Task: estimate the MACE-MPA-0 (machine-learned potential) result for HfTa4C5 (#71).
Answer: mean atomic volume 11.4 Å³ per atom

Task: estimate the DFT (PBE) result for ordered Si0.5Ge0.5 (#156).
Answer: computed minimum vertical band gap 0.565 eV

Q: What does AM05 give for smithsonite (ZnCO3) (R-3c)?
A: The mean atomic volume is 9.4 Å³ per atom.
Experiment gives it a volume of 9.39 Å³/atom (diffraction).

Task: estimate the r2SCAN meta-GGA result for cassiterite (SnO2) ((110)-plane biaxial strain: +0.75%) (remark: without LO-TO splitting).
Answer: maximum zone-center phonon frequency (no LO-TO splitting) 752 cm^-1
When unstrained SnO2 (rutile, P42/mnm) is measured, the highest zone-centre phonon is 779.5 cm⁻¹ (powder, 80 K, Raman spectroscopy).